Computed values

HSE06 predicts that Ga4AlPSb4 (R3m) has an electronic DOS in a window of about ±0.2 eV centered on the Fermi energy of 0.022 states/eV per atom. HSE06 gives ordered Ba₀.₅Sr₀.₅PtAs (No. 164) a computed electronic band gap of 0.00 eV. MACE-MPA-0+D3(BJ) (machine-learned potential) predicts that MgCd3S2Te2 (Fmm2) has an E_form of -0.64 eV per atom. HSE06 gives Heusler Ni₂CuSb a volume of 13.0 Å^3/atom. PBEsol+DMFT gives Y₃RuAu₂ (No. 123) a largest persistent d-electron local moment in the paramagnet of 0.070 μ_B, a largest instantaneous d-electron local moment of 1.448 μ_B and an effective mass enhancement of 1.026. r²SCAN gives LaTi2Si2N (I4/mmm) an E_form of -0.69 eV per atom. MACE-MPA-0 (machine-learned potential) predicts that Ni5Ag (P4/mmm) has a Hill-averaged shear modulus GH of 73.06 GPa, a Young's modulus E in the Hill approximation of 191.7 GPa, an elastic constant C11 of 304.0 GPa, an elastic constant C12 of 76.50 GPa, an elastic constant C13 of 142.0 GPa and an elastic constant C33 of 203.6 GPa. r²SCAN predicts that AgAlSiTe₄ (No. 82) has a lattice constant a of 6.160 Å, a lattice parameter c of 11.47 Å, a ρ_calc of 5.136 g/cm3 and an average nearest-neighbor distance of 2.591 Å. r²SCAN predicts that PbSn₂S₂Se (No. 36) has a computed minimum direct band gap of 0.970 eV. As measured, Na2MgC2O6 (R-3) has a = 4.939, c = 16.382 Å (single crystal, synchrotron single-crystal XRD) and a density of 2.734 g/cm³ (hexagonal, single crystal). r²SCAN predicts that Na2MgC2O6 (R-3) has a lattice constant a of 4.924 Å, a lattice parameter c of 16.18 Å, a ρ_calc of 2.791 g/cm3 and an average nearest-neighbor distance of 1.549 Å. LDA gives NiAlH₆ (No. 148) (remark: doubtful: it includes the strain energy of another functional's geometry) an E_form of -0.03 eV per atom. MS0 gives MgPbF₆ (No. 225) (remark: doubtful) a reciprocal of the direction-averaged inverse hole effective mass of 3.053 m_e. HSE06 predicts that Ba3Fe2PbS9 (P-3m1) has an electronic DOS in a window of about ±0.4 eV centered on the Fermi energy of 0.246 states/eV per atom, a spin polarisation near the Fermi level of 45.66 % and a largest atomic spin magnetic moment of 3.684 μ_B. HSE06 predicts that CuGaI₄ (No. 82) (remark: without LO-TO splitting) has a maximum zone-center phonon frequency (no LO-TO splitting) of 216 1/cm. PBEsol gives SrLaPt2P2 (P-3m1) an intrinsic resistivity at 300 K of 20.8 micro-ohm cm. r²SCAN gives RhAgCu2 (Pmm2) an intrinsic resistivity at 300 K of 12.8 micro-ohm cm.